First-principles data

compound & space group & system & theory & result & expt. \\
\hline
HfNbCPb & #164 & - & PBEsol+DMFT & largest lasting magnetic moment of any d shell in the paramagnetic regime 0.042 μ_B; maximum equal-time d-shell moment 1.696 μ_B; effective mass enhancement 1.044 & - \\
Hf$_3$Nb$_3$Pt$_2$ & #25 & on the lattice of Ta3Nb3Pt2 & PET-OMat-S (machine-learned potential) & VRH shear modulus G 80.28 GPa; E$_{Hill}$ 213.7 GPa; polycrystalline Poisson's ratio ν (Hill average) 0.331; longitudinal sound speed in the polycrystalline material 4.719 km s⁻¹; polycrystalline transverse sound velocity 2.372 km s⁻¹; Debye temperature from elastic constants 304.9 K & - \\
cubic double perovskite strontium nickel tungstate & - & - & MS2 & maximum local spin moment 1.694 μ_B & Sr2NiWO6 (tetragonal B-site ordered double perovskite, I4/m): ordered moment 1.9 μB (for Ni, 1.5 K, neutron powder diffraction) \\
FeRuAu$_2$O$_8$ & #82 & - & DFT (PBEsol) & DOS within ~0.4 eV of E$_F$ 0.388 states/eV per atom; spin polarization ratio near the Fermi energy 21.77 %; maximum local spin moment 0.846 μ_B & - \\